zircon-type LuVO4 in I41/amd | WC | calculated E_gap: 2.87 eV; vs expt.: band gap 3.8 eV (single crystal)
TiAl3-type Pt3V | LDA | formation energy from the elements: -0.47 eV/atom; vs expt.: formation enthalpy -110 kJ/mol (direct synthesis calorimetry at 1473 K)
W3Ni in Pm-3m | PET-OMat-S (machine-learned potential) | lowest optical-branch frequency at the BZ center (negative for an imaginary mode): 138.1 cm⁻¹
magnesium dicarbide (MgC2) in I4/mmm, #139 | GGA-PBEsol | cell volume per atom: 12.0 Å^3/atom
gamma titanium monoaluminide, at 2 GPa | r²SCAN | mean density of states in a window of roughly ±0.2 eV centred on EF: 0.788 states/eV per atom | average Fermi velocity: 4.124 10⁵ m/s | intraband plasma frequency ωp (isotropic average): 5.038 eV | in-plane Drude plasma frequency: 5.226 eV | c-axis unscreened plasma energy: 4.639 eV | mean ρ0 × λ over crystal directions: 9.037 10⁻¹⁶ Ω m²
rock-salt baria in Fm-3m, #225 | GGA-PBEsol | calculated lowest direct bandgap: 1.832 eV; vs expt.: smallest direct gap 3.98 eV (NaCl type, single crystal, 2 K, direct gap at X point)
barium dibromide (BaBr2) in Pnma, #62, on the lattice of BaCl2 | SCAN | me*: 0.55 m₀
gamma-CuTi in P4/nmm, #129, +3% biaxial strain in the (001) plane | LDA | mean density of states in a window of roughly ±0.2 eV centred on EF: 0.615 states/eV per atom | average Fermi velocity: 3.716 10⁵ m/s
stishovite (silicon(IV) oxide) in P42/mnm, #136 | MACE-MPA-0 (machine-learned potential) | formation energy from the elements: -2.78 eV/atom; vs expt.: formation enthalpy -874.4 kJ/mol (stishovite, 298 K)
VMoC in P3m1, #156 | r²SCAN | calculated E_gap: 0.00 eV; vs expt.: VMoC (hexagonal): band gap 0 eV (a metal, no gap)
half-Heusler hafnium nickel stannide | HSE | calculated lowest direct bandgap: 1.462 eV
antifluorite dipotassium monosulfide | GGA-PBEsol | cell volume per atom: 33.0 Å^3/atom; vs expt.: volume 33.65 Å³/atom (diffraction)
HfTiCN in P4/mmm, #123 | GGA-PBEsol | mean density of states in a window of roughly ±0.2 eV centred on EF: 0.283 states/eV per atom | average Fermi velocity: 6.892 10⁵ m/s | Voigt–Reuss–Hill shear modulus: 199.7 GPa | aggregate Young's modulus Y (VRH): 481.3 GPa | C11: 549.2 GPa | C12: 186.9 GPa
zinc-blende ZnS in F-43m, #216 | GGA-PBEsol | bulk modulus B0: 80 GPa; vs expt.: bulk modulus 77 GPa (zincblende)
α-caesium chloride in Pm-3m, #221 | LDA | Voigt–Reuss–Hill shear modulus: 14.30 GPa | aggregate Young's modulus Y (VRH): 36.04 GPa | C11: 44.64 GPa | C12: 15.23 GPa | C44: 14.03 GPa; vs expt.: shear modulus 9.91 GPa (CsCl type, 293 K, Hill average from single-crystal constants, ultrasonic pulse), Young's modulus 25 GPa (cubic, 293 K, polycrystal average from single-crystal data), C11 36.4 GPa (cesium chloride), C12 8.8 GPa (cubic, 298 K), C44 8.17 GPa (single crystal, 286 K)
hcp elemental lithium, -1.5% uniaxial strain along [0001] | revPBE+D3(BJ) (remark: doubtful: the k-mesh, or the interpolation on it, may be too coarse) | strain energy: 1.121 meV atom⁻¹ | axial stress under uniaxial loading (tensile positive): -0.570 GPa
Al2PAs in P3m1, #156 | HSE06@PBE | calculated E_gap: 2.39 eV
rock-salt calcium monotelluride, at 1.5 GPa | LDA | me*: 0.29 m₀
BN in F-43m, +1% biaxial strain in the (001) plane | PBE+D3(BJ) | cell volume per atom: 6.0 Å^3/atom; vs expt.: unstrained BN (F-43m): volume 5.91 Å³/atom (diffraction)
MoTa in Pm-3m, #221 | GGA-PBE | mean density of states in a window of roughly ±0.2 eV centred on EF: 0.591 states/eV per atom | average Fermi velocity: 8.001 10⁵ m/s | intraband plasma frequency ωp (isotropic average): 8.161 eV | mean ρ0 × λ over crystal directions: 6.672 10⁻¹⁶ Ω m²
B1 columbium carbide, at 5 GPa | GGA-PBEsol | cell volume per atom: 10.8 Å^3/atom; vs expt.: NbC (Fm-3m) at ambient pressure: volume 11.16 Å³/atom (diffraction)
antifluorite Mg2Ge in Fm-3m, at 4.5 GPa | GGA-PBEsol | cell volume per atom: 19.9 Å^3/atom
ZnBeSe2 in R3m, #160, +1% biaxial strain in the (0001) plane | WC | cell volume per atom: 19.9 Å^3/atom
Ba4TeSe3 in Pm-3m, #221 | GGA-PBEsol | birefringence Δn (ne − no): 0.000